DFT results

When ScMoN3 in Ama2 is calculated with PET-MAD-S 1.6 (machine-learned potential) (remark: without LO-TO splitting), the highest-frequency Γ mode without LO–TO splitting is 917 cm^-1.
When Cs1 F6 K1 Pb1 in P3m1 (-3% biaxial strain in the (0001) plane) is calculated with DFT (r2SCAN), the average volume per atom is 18 A^3/atom.
When Al1 Ca1 H6 Na1 in F-43m (on the lattice of NaSrAlH6) is calculated with EV93, the calculated bandgap energy is 3.0 eV.
We ran hybrid DFT (HSE06) on Ti2WNi in Fm-3m (remark: without LO-TO splitting) and found that its highest-frequency Γ mode without LO–TO splitting is 281 cm^-1.
When Cu2AlSi in Fm-3m is calculated with DFT (PBEsol), the lowest zone-center optical phonon frequency (negative if imaginary) is 81.77 cm^-1.
We ran r2SCAN+SOC on NaLi2AsBr6 in R-3 and found that its enthalpy of formation is -1.3 eV atom⁻¹.
When Cs3RbAuI2Cl in Pm is calculated with DFT (r2SCAN), the crystal density is 4.027 g/cm3, the avg. NN distance r_NN is 3.582 Å, the cell parameter a is 9.031 Å, the b is 5.196 Å, the c is 9.037 Å and the cell angle beta (conventional cell) is 109.3 degrees.
When chalcopyrite-type ZnSnSb2 (+1.5% biaxial strain in the (110) plane) is calculated with DFT (r2SCAN), the E_strain is 4.240 meV per atom and the ⟨σ_∥⟩ (tension positive) is 1.376 GPa.
We ran SevenNet-0 (machine-learned potential) on Al1 Nb1 in Fd-3m (on the lattice of WAl) (remark: without LO-TO splitting) and found that its highest-frequency Γ mode without LO–TO splitting is 296 cm^-1.
When Pd2 Ta3 in I4/mmm (+2% biaxial strain in the (001) plane) is calculated with EAM (force field), the average volume per atom is 17 A^3/atom.
We ran DFT (PBEsol) on I6 K2 Na1 Y1 in R3 and found that its directionally averaged hole effective mass (harmonic mean) is 0.762 m₀, its shear modulus (VRH average) is 4.36 GPa, its polycrystalline Young's modulus (Hill) is 11.77 GPa, its single-crystal elastic constant C11 is 20.67 GPa and its single-crystal elastic constant C12 is 13.02 GPa.
We ran r2SCAN+D3(BJ) on Al2B in P63/mmc and found that its average volume per atom is 15 A^3/atom.
We ran DFT (PBEsol) on Hf1 Mo1 P4 Ta2 in P3m1 (on the lattice of Ta2NbMoP4) (remark: doubtful) and found that its resistivity ρ at 300 K is 44 micro-ohm cm.
We ran DFT (LDA) on In1 Sb1 (+1.2% uniaxial strain along [110]) and found that its E_strain is 0.777 meV per atom and its stress along the uniaxial loading direction (positive for tension) is 0.676 GPa.
We ran DFT (r2SCAN) on B2 Cr1 W1 in Amm2 (remark: without LO-TO splitting) and found that its highest-frequency Γ mode without LO–TO splitting is 778 cm^-1.
When B4 Hf1 Y1 in P6/mmm (1 + 1 superlattice) is calculated with rMS-RPBEl, the enthalpy of formation is -0.8 eV atom⁻¹.
When Al1 Ba1 F6 in Fm-3m is calculated with DFT (PBEsol), the bulk modulus B_0 is 43 GPa.
When Cu1 Nb1 Rh1 W1 in Pmm2 is calculated with BEEF-vdW, the average volume per atom is 15 A^3/atom.
When Hf2V3Pt in R-3m (+0.75% uniaxial strain along [0001]) is calculated with r2SCAN+D3(BJ), the DOS within ~0.2 eV of E_F is 0.752 states/eV per atom, the E_strain is 0.637 meV per atom and the stress along the uniaxial loading direction (positive for tension) is 1.839 GPa.
We ran rMS-RPBEl on La1 Li1 Pt1 Sn1 in F-43m and found that its directionally averaged hole effective mass (harmonic mean) is 0.260 m₀.
We ran hybrid DFT (HSE06) on Ti6MoWCo4 in I4/mmm and found that its enthalpy of formation is -0.1 eV atom⁻¹.
We ran optB88-vdW on alpha-PbO in P4/nmm (+3% biaxial strain in the (110) plane) and found that its average volume per atom is 22 A^3/atom. Experiment gives unstrained PbO (P4/nmm) a volume of 19.67 Å³/atom (182 K, diffraction).
We ran DFT (r2SCAN) on KLiBe2As2 in P-3m1 and found that its electron band mass is 0.53 m₀.
When In2 La3 in Immm (-3.6% biaxial strain in the (010) plane, other dimensions held) is calculated with hybrid DFT (HSE06), the lowest zone-center optical phonon frequency (negative if imaginary) is -34.06 cm^-1.
We ran SevenNet-0 (machine-learned potential) on Si1 Y3 Zn2 in P4/mmm and found that its enthalpy of formation is -0.5 eV atom⁻¹.
When As1 Ca2 Cl1 I2 Mg1 in Pm is calculated with PET-MAD-S 1.6 (machine-learned potential) (remark: without LO-TO splitting), the highest-frequency Γ mode without LO–TO splitting is 340 cm^-1.
We ran PBEsol+D3 on F8 Si1 Sr2 in C2/m and found that its enthalpy of formation is -3.8 eV atom⁻¹.
We ran r2SCAN+D3(BJ) on As1 Ge1 Se1 in Pnna (+2.25% uniaxial strain along [010], other dimensions held) and found that its lowest zone-center optical phonon frequency (negative if imaginary) is 22.87 cm^-1.
We ran OFR2 on Cr1 Mn2 Ru1 in Fm-3m (remark: doubtful) and found that its DOS within ~0.2 eV of E_F is 0.510 states/eV per atom, its mean Fermi velocity ⟨v_F⟩ is 2.317 10⁵ m/s, its spin polarization near E_F is 76.39 % and its maximum local spin moment is 3.190 Bohr magnetons.
We ran vdW-DF3-opt1 on Li1 N1 Sn1 in P63mc and found that its average volume per atom is 15 A^3/atom.
We ran DFT (r2SCAN) on MgNiO2 in I41/amd (+2% biaxial strain in the (001) plane, other dimensions held) (remark: not the ground state) and found that its maximum local spin moment is 1.691 Bohr magnetons, its E_strain is 9.739 meV per atom and its ⟨σ_∥⟩ (tension positive) is 8.013 GPa.
When Au7 Cu1 in Fm-3m is calculated with PBEsol+SOC, the DOS within ~0.2 eV of E_F is 0.325 states/eV per atom.